Calculations on InAg$_3$O$_2$ (Cmce) with DFT-PBEsol yield a density of states within about 0.4 eV of the Fermi level of 0.119 states/eV per atom.
With PET-OMat-S (machine-learned potential), we obtain for Pb2TiNbO6 (P4/mmm) a volume of 13.3 Å³/atom.
With DFT-PBEsol, we obtain for ordered Ge$_{0.75}$Si$_{0.25}$ (P3m1) (-2.4% axial strain in the [1$\bar{1}$00] direction) a volume of 21.9 Å³/atom.
With DFT-PBEsol, we obtain for CoRuCu$_4$ (P4/mmm) a density of states at the Fermi level of 1.369 states/eV per atom, a spin polarisation near the Fermi level of -69.72 % and a largest spin moment on one atom of 1.352 μB.
Calculations on HfZr2NbO8 (P-4m2) with LAK (remark: doubtful) yield a density of states within about 0.4 eV of the Fermi level of 0.253 states/eV per atom.
Calculations on MgZnO2 (R-3m) with rev-vdW-DF2 yield a calculated smallest direct gap of 1.382 eV. As measured, MgZnO2 (alloy, P63mc) has a band gap of 4.5 eV (film).
With PET-MAD-S 1.6 (machine-learned potential), we obtain for Sc3InN4 (Pm-3m) a shear modulus (Hill average) of 144.0 GPa, a Young's modulus (Hill average) of 347.4 GPa, an elastic constant C11 of 367.3 GPa, an elastic constant C12 of 111.8 GPa and an elastic constant C44 of 156.0 GPa.
Calculations on Pt$_5$Ir$_3$Si$_8$ (Pm) (external pressure of 4.5 GPa) with DFT-PBEsol yield a density of states within about 0.4 eV of the Fermi level of 0.186 states/eV per atom.
Calculations on CaSrTi$_2$O$_6$ (Amm2) ((001)-plane biaxial strain: -3%) with DFT-r2SCAN yield a volume of 11.3 Å³/atom.
With optB88-vdW, we obtain for tetragonal platinum(II) sulfide ((001)-plane biaxial strain: +1%) a lowest optical phonon at the zone centre (negative if imaginary) of 99.75 cm⁻¹.
With DFT-PBEsol, we obtain for AuScSn$_2$O$_6$ (Pmm2) (external pressure of 5 GPa) a longest distance from Au to its first shell of neighbours of 2.111 Å and a change in volume of -4.925 %.
With DFT-PBE, we obtain for In$_3$AlGa$_2$P$_3$As$_3$ (P31m) ((0001)-plane biaxial strain: +0.5%) a calculated band gap of 0.00 eV.